Computed values

orthorhombic MgW (Cmmm); DFT-PBE; volume per atom 17.0 A^3/atom [lab value: MgW (P2/c): volume 32.58 Å³/atom (diffraction)]
cubic LiPd3 (Pm-3m); DFT-PBE; volume per atom 14.7 A^3/atom
tetragonal TiNbAl6 (P4/mmm); DFT-PBE; volume per atom 16.0 A^3/atom
rhombohedral MgZnO2 (R-3m); vdW-DF-cx; volume per atom 9.7 A^3/atom